Crystal, Space group, System, experimental value, Theory, Remark, Result
β-GaAlO3, -, -, -, DFT (PBE), doubtful: it includes the strain energy of another functional's geometry, ΔHf -2.3 eV atom⁻¹
ScAlN2 (11-20), P3m1, 8.3 Å film, -, DFT-LDA, -, EA 2.5 eV
lithium zinc phosphide, -, "(110) film, about 14 Å thick", -, PBE+D3(BJ), -, valence band maximum below the vacuum level 4.2 eV
Hg3Zn5Se8, Pm, -, -, MACE-MPA-0 (machine-learned potential), -, K0 49 GPa
α-quartz GeO2, P3221, "(0001) surface, 5.7 Å film", -, SCAN, -, valence band maximum below the vacuum level 8.5 eV
ScZrCo2In, Cmmm, -, -, MACE-MPA-0 (machine-learned potential), -, ΔHf -0.3 eV atom⁻¹
BaCa3Zr4O12, P-42m, -, -, DFT (PBEsol), -, electron effective mass 0.93 m₀
Mo2Se3Te, Pmc21, -, -, PET-MAD-S 1.6+D3(BJ) (machine-learned potential), -, V/N 22 Å3/atom
ScHf3Al12, P4mm, "point defect In_Al (site 7 of 8), 1 in 24", -, DFT (PBE), -, electronic density of states near the Fermi level (within about 0.4 eV) 0.289 states/eV per atom
Ca4InBi, P4mm, -, -, DFT (PBE), -, cell parameter a 4.897 angstrom; c-axis length 8.554 angstrom
Zr2N, P42/mnm, "point defect O_N, 1 in 8", -, r2SCAN meta-GGA, -, substitution energy E_sub -1.7 eV
BiSbTe3, -, sheet, -, SCAN, -, valence band maximum below the vacuum level 5.2 eV
hexagonal nickel(II) selenide (10-10), P63/mmc, 9.4 Å film, -, DFT-LDA, -, mean NN distance 2.404 angstrom; slab thickness between the outermost nuclei 8.195 angstrom; minimum atomic pair distance r_min 2.392 angstrom
thortveitite-type indium disilicate (110), -, 5.1 Å film, -, PBE+D3(BJ), -, surface formation energy 1.1 J/m^2
cadmium diphosphide, I4122, "point defect Si_P, 1 in 16", "undoped CdP2 (P43212): band gap 2.02 eV (single crystal, 293 K)", DFT (PBEsol), -, calculated maximum bandgap in the neighbourhood of the Fermi energy 0.649 eV; calculated HOMO-LUMO energy gap ΔEHL 0.000 eV
Ga2Al2As3Sb (11-20), R3m, 4.2 Å film, -, DFT-LDA, -, calculated band gap 1.6 eV
Si3GeSn2, I-4m2, -, -, MACE-MPA-0 (machine-learned potential), -, wavenumber of the lowest-lying optical phonon at the Brillouin zone centre (negative if imaginary) 72.69 1/cm
AuSb2, Pa-3, "As substituting for Sb, 1 in 16", -, optB88-vdW, doubtful: it includes the strain energy of another functional's geometry, substitution energy E_sub 0.2 eV
niobium disilicide, P3212, "point defect Nb_Si^{×}, 27-atom cell", -, r2SCAN meta-GGA, -, mean radial shift ⟨Δr⟩ of the defect's first neighbours (negative if inward) 0.017 angstrom; maximum atomic displacement in the host lattice 0.119 angstrom
Hf5CN4, I4/m, -, -, DFT (PBE), -, V/N 12 Å3/atom
WSiGe (010), Cmmm, 15.9 Å film, -, RPBE, doubtful: it includes the strain energy of another functional's geometry, surface formation energy 1.5 J/m^2
ZB indium(III) phosphide (110), -, 8.3 Å film, "electron affinity 4.38 eV (single crystal, (110) face, photoelectric threshold minus gap)", vdW-DF2, -, EA 4.1 eV
Li3As, P6/mmm, "neutral Li vacancy (2-fold site), 32-atom cell", -, PBE+D3(BJ), "doubtful: the moment doesn't fit the electron count, so bands are partly filled on this k-mesh", calculated maximum bandgap in the neighbourhood of the Fermi energy 0.922 eV; calculated HOMO-LUMO energy gap ΔEHL 0.000 eV
chalcopyrite AgGaS2, I-42d, "(110) surface, 4.1 Å film", -, rSCAN, doubtful: it includes the strain energy of another functional's geometry, surface formation energy 0.4 J/m^2